Calculated properties

crystal  symmetry  system  theory  remark  result  measured
(110)-oriented cubic AuInSb surface  #216  11.8 Å thick film  WC  -  DOS near EF (about ±0.2 eV) 0.550 states/eV per atom  -
hexagonal Al3LaPd2  #191  -  r²SCAN  -  a-axis lattice constant 5.495 angstrom; cell length c 4.256 angstrom  a = 5.508, c = 4.227 Å (diffraction)
Ca2CdSb2  Cmc21  (010) surface, 8.6 Å film  HSE  -  calculated band gap Eg 1.00 eV  -
VNi7  P-6m2  neutral Ni vacancy (site 2 of 3), 24-atom cell, Ni-rich  HSE  doubtful: it includes the strain energy of another functional's geometry  defect formation energy 1.32 eV  -
rhombohedral Ga3In3Se8  #166  S replacing Se (next to 2 Ga and 2 In), 1-in-16 replacement  r²SCAN  -  a-axis lattice constant 7.965 angstrom; cell length c 18.89 angstrom; ⟨d⟩ from the doped site to its 4 NNs 2.588 angstrom; relative change in volume per atom -0.933 %  -
Mo2ReSe6  Cm  sheet, 1 layer  HSE06+D3(BJ)  -  electron work function 4.18 eV  -
(111)-oriented cubic Br6Rb2Zr surface  #225  12.3 Å thick film  r2SCAN+rVV10  -  IP 6.60 eV  -
B2 InPd  -  Si replacing Pd, 1-in-16 replacement  r²SCAN  -  substitution energy E_sub 2.76 eV  -